First-principles data

Within r2SCAN+D4, Ag₆Si₂O₇ (silver pyrosilicate) (P2/c, No. 13) is found to have a calculated energy band gap of 0.54 eV.

SnGe3 (P3m1) was studied in DFT (PBEsol), where its density of states N(E) averaged over approximately EF ± 0.2 eV equals 0.195 states/eV per atom.

Within DFT (r2SCAN), MnGaO₃ (P6₃/mmc, No. 194) is found to have a mean atomic volume of 10.5 Å^3/atom.

Within HISS, scheelite-type lead tungstate (I4₁/a, No. 88) is found to have a calculated energy band gap of 4.78 eV. Experiment gives PbWO4 (I41/a) a band gap of 3.9 eV (scheelite).

La₂Fe₂Al₂C (C2/m, No. 12) was studied in MS0, where its density of states N(E) averaged over approximately EF ± 0.2 eV equals 0.563 states/eV per atom.

PdBiSn (R3m) was studied in DFT (r2SCAN), where its density of states N(E) averaged over approximately EF ± 0.2 eV equals 0.456 states/eV per atom.

Within BLYP, Sr3TaN3 (Cmcm) (remark: doubtful) is found to have a directionally averaged hole effective mass (harmonic mean) of 1.375 m₀.

InGaMgO₄ (R3m, No. 160) was studied in DFT-LDA, where its calculated energy band gap equals 2.25 eV.

Nb₃MoN₃ (Immm, No. 71) was studied in DFT-LDA, where its formation energy equals -1.20 eV per atom.

Within DFT (r2SCAN), Ru₃Cd₇ (Im-3m, No. 229) is found to have a theoretical density of 8.775 g cm⁻³, a nearest-neighbor distance averaged over all atoms of 2.747 Å, a unit-cell parameter a of 9.379 Å and a Ru-site bond length averaged over the 9 nearest neighbours of 2.752 Å.

Within WC, CrSi₂ (chromium disilicide) (Fddd, No. 70) is found to have a mean atomic volume of 11.7 Å^3/atom. When CrSi2 (P6422) is measured, the volume is 12.02 Å³/atom (diffraction).

Ta₅Mn₄Fe (P4/mmm, No. 123) was studied in PBEsol+SOC, where its calculated energy band gap equals 0.00 eV.

Within DFT (PBEsol), Zr₄Ir₃RhPt₄Zn₄ (P-43m, No. 215) is found to have a calculated energy band gap of 0.00 eV.

Within DFT (r2SCAN), MgZn2O3 (I-4m2) (+2% biaxial strain in the (110) plane) is found to have an elastic strain energy of 2.850 meV/atom and a mean in-plane normal stress in the tension-positive convention of 2.252 GPa.

Within vdW-DF-cx+SOC, Nb2Co4Al3 (P-3m1) is found to have a net spin moment of 0.35 μB/atom.

TaNbMo₈ (P4/m, No. 83) (+1% (100) biaxial strain) was studied in DFT (r2SCAN), where its calculated energy band gap equals 0.00 eV.